Computed values

With PET-OMAD-S+D3(BJ) (machine-learned potential), we obtain for Al2Se3 (R-3) a volume of 20 Å³ per atom. When Al2Se3 (Cc) is measured, the volume is 24.63 Å³/atom (diffraction).